PbSi<sub>3</sub>C<sub>4</sub> (Amm2), Imm2 ordered phase / PET-OMAD-S (machine-learned potential) / average volume per atom 12.1 Å³ per atom
Ta4WVC6 (P3m1), -3.6% biaxial strain in the (0001) plane / rev-vdW-DF2 / average volume per atom 10.1 Å³ per atom
cubic GeS (Fm-3m) / GGA-PBEsol / average volume per atom 19.0 Å³ per atom; vs observed: GeS (Pnma): volume = 20.48 Å³/atom (diffraction)
titanium niobium iron boride Ti<sub>3</sub>NbFe<sub>2</sub>B (Fd-3m) / GGA-PBE / average volume per atom 13.9 Å³ per atom
Te<sub>6</sub>O<sub>11</sub>Br<sub>2</sub> (Cmcm) / GGA-PBE / average volume per atom 18.0 Å³ per atom; vs observed: volume = 16.93 Å³/atom (diffraction)
yttrium scandium indium nitride YSc<sub>2</sub>InN<sub>4</sub> (I-4m2), under biaxial strain of +2% in the (001) plane / LDA / average volume per atom 12.5 Å³ per atom
LiMgPt<sub>4</sub> intermetallic (P-6), under biaxial strain of +3.6% in the (0001) plane / PW91 / average volume per atom 16.0 Å³ per atom
monoclinic WO3 (P21/c) / GGA-PBEsol / average volume per atom 13.7 Å³ per atom; vs observed: volume = 13.22 Å³/atom (diffraction)
bismuth sulfide BiS<sub>2</sub> (Pa-3) / PBE+D3(BJ) / average volume per atom 24.9 Å³ per atom
SrPbHfTiO<sub>6</sub> (Pm), at 6 GPa / GGA-PBEsol / average volume per atom 12.6 Å³ per atom
lithium niobium oxide LiNbO<sub>3</sub> (C2/c) / r²SCAN / average volume per atom 12.0 Å³ per atom; vs observed: LiNbO3 (R3c): volume = 10.62 Å³/atom (293 K, diffraction)
LiRuIn<sub>2</sub> intermetallic (Fm-3m) / PET-OMAD-S (machine-learned potential) / average volume per atom 16.6 Å³ per atom; vs observed: volume = 16.69 Å³/atom (diffraction)
GeSi<sub>2</sub> (Cm), at 6 GPa / SevenNet-0 (machine-learned potential) / average volume per atom 20.2 Å³ per atom
RbSnBr3 (Pm-3m), -0.5% biaxial strain in the (111) plane / PET-MAD-S 1.6+D3(BJ) (machine-learned potential) / average volume per atom 38.2 Å³ per atom
PbBiO<sub>2</sub>Cl (Cmcm) / GGA-PBE / average volume per atom 20.9 Å³ per atom; vs observed: volume = 19.49 Å³/atom (diffraction)
tantalum niobium oxide TaNbO<sub>5</sub> (P2/m) / SevenNet-0 (machine-learned potential) / average volume per atom 12.8 Å³ per atom